Suzuki-type Li6MgBr8 [Fm-3m] / GGA-PBE / formation energy -1.68 eV atom⁻¹
PdNiAg2 intermetallic [Pmmm], FM ordering / GGA-PBE / formation energy 0.14 eV atom⁻¹
zinc tantalum oxide ZnTaO3 [Pm-3m] / SevenNet-0 (machine-learned potential) / formation energy -1.93 eV atom⁻¹
wurtzite aluminum phosphide [P63mc] / PBEsol+SOC (remark: doubtful: it includes the strain energy of another functional's geometry) / formation energy -0.57 eV atom⁻¹; vs experimental value: AlP (F-43m): formation enthalpy = -166.5 kJ/mol (single crystal, 298 K)
tantalum tungsten molybdenum nitride TaWMoN3 [R3] / PET-MAD-S 1.6 (machine-learned potential) / formation energy -0.65 eV atom⁻¹
ordered Ga0.8Al0.2P0.2As0.8 [R3m] / SevenNet-0+D3(BJ) (machine-learned potential) / formation energy -0.35 eV atom⁻¹
α-alumina [R-3c] / RPBE (remark: doubtful: it includes the strain energy of another functional's geometry) / formation energy -2.73 eV atom⁻¹; vs experimental value: formation enthalpy = -1675.7 kJ/mol, or -3.4735 eV/atom (α)
Ba2LaIrO6 [R-3] / GGA-PBE / formation energy -2.32 eV atom⁻¹
NbMn2 intermetallic [P63/mmc] / LDA / formation energy -0.19 eV atom⁻¹; vs experimental value: formation enthalpy = -45.04 kJ/mol (C14 Laves, MgZn2-type, 298 K, drop isoperibolic calorimetry in Ni bath)
Ti3Co5 [Im-3m] / SevenNet-l3i5 (machine-learned potential) / formation energy -0.37 eV atom⁻¹
ordered InSe0.75S0.25 [P3m1] / r2SCAN+D3(BJ) (remark: doubtful: it includes the strain energy of another functional's geometry) / formation energy -0.69 eV atom⁻¹
Co3Ni3Cu2 intermetallic [Pmm2] / PET-OMat-S (machine-learned potential) / formation energy 0.07 eV atom⁻¹
LuScSi2O7 [C2] / GGA-PBEsol (remark: doubtful: it includes the strain energy of another functional's geometry) / formation energy -3.27 eV atom⁻¹
SnHg3Se2Te2 [Pm] / rVV10 / formation energy -0.14 eV atom⁻¹
Co2NiAg [Pmm2] / optB88-vdW (remark: doubtful: it includes the strain energy of another functional's geometry) / formation energy 0.35 eV atom⁻¹
ReWS4 [P-6m2] / PBE+D3(BJ) / formation energy -0.65 eV atom⁻¹
WSTe [P-3m1] / r²SCAN (remark: doubtful: it includes the strain energy of another functional's geometry) / formation energy -0.39 eV atom⁻¹
In3PAs2 [P3m1] / PBE+D3(BJ) / formation energy -0.19 eV atom⁻¹
niobium tungsten tin selenide Nb2WSnSe8 [Imm2] / LAK (remark: doubtful: it includes the strain energy of another functional's geometry) / formation energy -0.44 eV atom⁻¹
alpha-Hg2MoO4 [C2/c] / AM05 (remark: doubtful: it includes the strain energy of another functional's geometry) / formation energy -1.24 eV atom⁻¹
strontium iron nickel oxide Sr2FeNiO6 [Fm-3m] / GGA-PBEsol / formation energy -1.89 eV atom⁻¹
Y211 [Immm] / r²SCAN (remark: doubtful: it includes the strain energy of another functional's geometry) / formation energy -2.99 eV atom⁻¹; vs experimental value: BaY2CuO5 (orthorhombic Pnma): formation enthalpy = -2660 kJ/mol, or -3.063 eV/atom (298 K, dissolution calorimetry)
Fe3Pt2Ni3 intermetallic [P4mm] / r²SCAN (remark: doubtful: it includes the strain energy of another functional's geometry) / formation energy -0.16 eV atom⁻¹
CoPtCu2 intermetallic [Pmmm] / GGA-PBEsol / formation energy 0.06 eV atom⁻¹
AlBNSb [Pmm2] / PET-OMat-S (machine-learned potential) / formation energy 0.01 eV atom⁻¹
Mo2RhPt intermetallic [P3m1] / GGA-PBE / formation energy 0.02 eV atom⁻¹
Ni3Fe4 intermetallic [C2/m] / GGA-PBEsol / formation energy 0.12 eV atom⁻¹
ordered Ta0.5Nb0.5WAl6 [Pmmm] / LDA (remark: doubtful: it includes the strain energy of another functional's geometry) / formation energy -0.25 eV atom⁻¹
Pb2Ge3C5 [C2] / MACE-MPA-0 (machine-learned potential) / formation energy 0.82 eV atom⁻¹
Ti2ZrTaSi4 [Pm] / r2SCAN+rVV10 (remark: doubtful: it includes the strain energy of another functional's geometry) / formation energy -0.76 eV atom⁻¹
ordered Sc0.5Al0.5N [P-6m2] / r²SCAN / formation energy -1.62 eV atom⁻¹
SnSi3CGe3 [Pmm2] / GGA-PBEsol / formation energy 0.19 eV atom⁻¹